Simulation summary

Within HSE12s, the neutral S$_{\mathrm{Se}}$ defect (site 1 of 4) in ZrSSe (space group P3m1) (36-site supercell) is found to have a theoretical largest energy gap near the Fermi level of 0.924 eV and a theoretical E$_{LUMO}$ − E$_{HOMO}$ of 0.924 eV. Experiment gives ZrSSe (P-3m1) a band gap of 1.46 eV (single crystal, n-type, approximate).

A 2D slab of MgPSe$_3$ was studied in HSE06, where its theoretical largest energy gap near the Fermi level equals 3.088 eV and its theoretical E$_{LUMO}$ − E$_{HOMO}$ equals 3.088 eV.

Within HSE06, AgCuIn$_2$Se$_4$ (space group I$\bar{4}$2m) is found to have a theoretical largest energy gap near the Fermi level of 0.660 eV and a theoretical E$_{LUMO}$ − E$_{HOMO}$ of 0.660 eV. Measurements on AgCuIn2Se4 (alloy, I-42d) find a band gap of 1.09 eV (film, 300 K, optical transmission).

The neutral V$_{\mathrm{S}}$ defect in MgZnSSe (space group P6$_3$mc) (32-site supercell) was studied in DD-RSH-CAM, where its theoretical largest energy gap near the Fermi level equals 3.076 eV and its theoretical E$_{LUMO}$ − E$_{HOMO}$ equals 3.076 eV.

Within r2SCANh, MgCu$_2$SnSe$_4$ (space group I$\bar{4}$) (remark: doubtful) is found to have a theoretical largest energy gap near the Fermi level of 0.949 eV.

The Cl$_{\mathrm{Se}}$ defect in CdHg$_2$S$_2$Se (space group Cmc2$_1$) (1 of 6 replaced) was studied in HSE06, where its theoretical largest energy gap near the Fermi level equals 0.766 eV and its theoretical E$_{LUMO}$ − E$_{HOMO}$ equals 0.000 eV.

Within GGA-PBEsol, the Y$_{\mathrm{Sr}}$ defect in SrBi$_2$O$_6$ (space group P$\bar{3}$1m) (1 of 6 replaced) is found to have a theoretical largest energy gap near the Fermi level of 1.170 eV and a theoretical E$_{LUMO}$ − E$_{HOMO}$ of 0.000 eV. In the lab, undoped SrBi2O6 (P-31m) shows an optical gap of 1.93 eV (diffuse reflectance).

The Ta$_{\mathrm{Mg}}$ defect (site 2 of 2) in β-MgMoO$_4$ (1 of 4 replaced) was studied in DD-r2SCANH (remark: doubtful), where its theoretical largest energy gap near the Fermi level equals 3.126 eV. In the lab, MgMoO4 (C2/m) shows an optical gap of 4.97 eV (the energy at which the edge's Urbach tails converge, from 100 to 500 K, by optical absorption, on a single crystal).

Sr substituting for Ca in a sheet of CaHI (12.5% Sr) was studied in HSE06, where its theoretical largest energy gap near the Fermi level equals 4.835 eV and its theoretical E$_{LUMO}$ − E$_{HOMO}$ equals 4.835 eV.

Within RS-DDH, SnGe$_2$Si$_3$N$_8$ (space group Imm2) is found to have a theoretical largest energy gap near the Fermi level of 3.683 eV and a theoretical E$_{LUMO}$ − E$_{HOMO}$ of 3.683 eV.

Within HSE06, Li$_2$MnF$_5$ (space group C2/c) is found to have a theoretical largest energy gap near the Fermi level of 4.340 eV, a theoretical E$_{LUMO}$ − E$_{HOMO}$ of 4.340 eV and a maximum spin magnetic moment on a single atom of 3.458 μ_B.

The Se$_{\mathrm{N}}$ defect in SrHN (space group Cmcm) (1 of 16 replaced) was studied in HSE06, where its theoretical largest energy gap near the Fermi level equals 2.178 eV and its theoretical E$_{LUMO}$ − E$_{HOMO}$ equals 0.000 eV.

Within HSE06, the neutral V$_{\mathrm{Mg}}$ defect in MgAu$_2$O$_4$ (space group C2/c) (28-site supercell) is found to have a theoretical largest energy gap near the Fermi level of 1.718 eV, a theoretical E$_{LUMO}$ − E$_{HOMO}$ of 1.035 eV, a total spin moment per cell of 2 μ_B and a maximum spin magnetic moment on a single atom of 0.689 μ_B.

The In$_{\mathrm{Ca}}$ defect in tetragonal CaCl$_2$ (1 of 8 replaced) was studied in r²SCAN, where its theoretical largest energy gap near the Fermi level equals 2.621 eV and its theoretical E$_{LUMO}$ − E$_{HOMO}$ equals 0.308 eV. In the lab, undoped CaCl2 (Pnnm) shows a band gap of 10.5 eV (single crystal, XPS and quantum yield).

Within HSE06, SrPb2Te3 (space group C2/m) is found to have a theoretical largest energy gap near the Fermi level of 1.752 eV and a theoretical E$_{LUMO}$ − E$_{HOMO}$ of 1.752 eV.

The Br$_{\mathrm{N}}$ defect in CuBC$_4$N$_4$ (space group P$\bar{4}$3m) (1 of 16 replaced) was studied in DD-r2SCANH, where its theoretical largest energy gap near the Fermi level equals 4.082 eV and its theoretical E$_{LUMO}$ − E$_{HOMO}$ equals 4.082 eV.

Within HSE06, the Te$_{\mathrm{Se}}$ defect (site 4 of 5) in a sheet of Ga$_6$Se$_5$S (1 of 15 replaced) is found to have a theoretical largest energy gap near the Fermi level of 2.884 eV and a theoretical E$_{LUMO}$ − E$_{HOMO}$ of 2.884 eV.

Within HSE06, the Bi$_{\mathrm{P}}$ defect in chalcopyrite MgGeP$_2$ (Bi doping level: 5%) is found to have a theoretical largest energy gap near the Fermi level of 1.884 eV and a theoretical E$_{LUMO}$ − E$_{HOMO}$ of 1.884 eV. As measured, undoped MgGeP2 (sphalerite, F-43m) has a band gap of 2.0 eV.

The Hf$_{\mathrm{Zr}}$ defect (site 2 of 2) in Y$_4$Zr$_3$O$_{12}$ (space group P$\bar{1}$) (1 of 6 replaced) was studied in BEEF-vdW, where its theoretical largest energy gap near the Fermi level equals 4.329 eV and its theoretical E$_{LUMO}$ − E$_{HOMO}$ equals 4.329 eV.

The neutral O$_{\mathrm{i}}$ defect in CrS$_2$ (space group R3m) (48-site supercell) was studied in HSE06+D3(BJ), where its theoretical largest energy gap near the Fermi level equals 0.908 eV and its theoretical E$_{LUMO}$ − E$_{HOMO}$ equals 0.908 eV.

The neutral Zn$_{\mathrm{Se}}$ defect (site 5 of 6) in Cd$_5$ZnSe$_6$ (space group P3m1) (36-site supercell) was studied in r²SCAN, where its theoretical largest energy gap near the Fermi level equals 0.665 eV and its theoretical E$_{LUMO}$ − E$_{HOMO}$ equals 0.000 eV.

The neutral V$_{\mathrm{Te}}$ defect (site 1 of 3) in Pb$_4$SeTe$_3$ (space group C2/m) (48-site supercell) was studied in BEEF-vdW, where its theoretical largest energy gap near the Fermi level equals 0.280 eV and its theoretical E$_{LUMO}$ − E$_{HOMO}$ equals 0.207 eV.

Within HSE06, the Cd$_{\mathrm{Na}}$ defect in hexagonal elpasolite Cs$_2$NaGaF$_6$ (1 of 4 replaced) is found to have a theoretical largest energy gap near the Fermi level of 5.861 eV and a theoretical E$_{LUMO}$ − E$_{HOMO}$ of 0.000 eV.

Within DSH, the neutral Si$_{\mathrm{Ge}}$ defect (site 1 of 2) in GeSi$_7$ (space group R3m) (48-site supercell) is found to have a theoretical largest energy gap near the Fermi level of 1.102 eV and a theoretical E$_{LUMO}$ − E$_{HOMO}$ of 1.102 eV.

The Sb$_{\mathrm{Se}}$ defect in CdZn$_5$SeTe$_5$ (space group P3m1) (1 of 4 replaced) was studied in GGA-PBEsol (remark: doubtful: the moment doesn't fit the electron count, so bands are partly filled on this k-mesh), where its theoretical largest energy gap near the Fermi level equals 0.788 eV and its theoretical E$_{LUMO}$ − E$_{HOMO}$ equals 0.000 eV.

Within GW (G0W0@r2SCAN), CdI2-type SnSe$_2$ is found to have a theoretical largest energy gap near the Fermi level of 1.326 eV and a theoretical E$_{LUMO}$ − E$_{HOMO}$ of 1.326 eV. In the lab, it shows a band gap of 1.0 eV (n-type).

Within HSE06, CaAlAsO (space group P6$_3$mc) is found to have a theoretical largest energy gap near the Fermi level of 2.876 eV and a theoretical E$_{LUMO}$ − E$_{HOMO}$ of 2.876 eV.

Within PBE0, GaAlS$_2$Se (space group Cm) is found to have a theoretical largest energy gap near the Fermi level of 3.648 eV and a theoretical E$_{LUMO}$ − E$_{HOMO}$ of 3.648 eV.

Within HSE06, Zn$_8$CS$_7$ (space group Cm) (near configuration) is found to have a theoretical largest energy gap near the Fermi level of 2.559 eV and a theoretical E$_{LUMO}$ − E$_{HOMO}$ of 0.000 eV.

Within HSE06, the neutral F$_{\mathrm{i}}$ defect in Cs$_2$KCrBr$_6$ (space group Fm$\bar{3}$m) (30-site supercell) (remark: doubtful) is found to have a theoretical largest energy gap near the Fermi level of 1.599 eV.

Within RS-DDH, Lu2ScAlO6 (space group R3) is found to have a theoretical largest energy gap near the Fermi level of 6.712 eV and a theoretical E$_{LUMO}$ − E$_{HOMO}$ of 6.712 eV.

LiZrPdAl (space group F-43m) was studied in HSE06, where its theoretical largest energy gap near the Fermi level equals 1.101 eV and its theoretical E$_{LUMO}$ − E$_{HOMO}$ equals 1.101 eV.